Computed values

scandium oxide (R-3c, rhombohedral), (10-11) slab, 8.8 Å thick layer by HSE06 => electron affinity (EA) 1.57 eV
ordered NbW0.5Mo0.5 (P2/m, monoclinic) by GGA-PBE => average DOS within approximately ±0.4 eV of the Fermi level 0.693 states/eV per atom
CuInY2 (P4/mmm, tetragonal) by GGA-PBEsol => average DOS within approximately ±0.4 eV of the Fermi level 0.861 states/eV per atom
ruthenium aluminide (R-3m, rhombohedral) by GGA-PBE => average DOS within approximately ±0.4 eV of the Fermi level 0.733 states/eV per atom
ordered Ta0.5Nb0.5W3Si3Ge (Fmm2, orthorhombic) by GGA-PBEsol => computed band gap 0.00 eV
CuPt-ordered GaAs0.5Sb0.5, (11-20) slab, 4.2 Å thick layer by GGA-PBE => surface energy per unit area 0.36 J m-2
titanium monoselenide (Pnma, orthorhombic) by LDA => average DOS within approximately ±0.2 eV of the Fermi level 0.556 states/eV per atom
MgGeO3 (R32) by GGA-PBE => cell volume per atom 10.0 Å3/atom [measured: MgGeO3 (C2/c): volume = 10.88 Å³/atom (293 K, diffraction)]